DFT results

crystal  symmetry  case  expt.  method  V/N [A^3/atom]
Pb2OFCl  Cmme  -  volume 20.61 Å³/atom (diffraction)  PBE  22.1
cubic AlP  -  +1% equibiaxial strain in (001)  -  PBEsol  20.6
PbSn  P3m1  -  -  PBEsol  30.7
CaMgMo2Se8  I-4  -  -  PBEsol  25.3
Sn2Ge2Se3Te  P4/mmm  at a pressure of 0.5 GPa  -  PBEsol  25.0
C15 RbBi2  -  -  -  PET-OMat-S (machine-learned potential)  38.0
Ga4TeSeS2  P3m1  +1% equibiaxial strain in (0001)  -  rVV10  25.7
AlIn2Ga3N6  Cm  +1% [100] uniaxial strain  -  LDA  12.4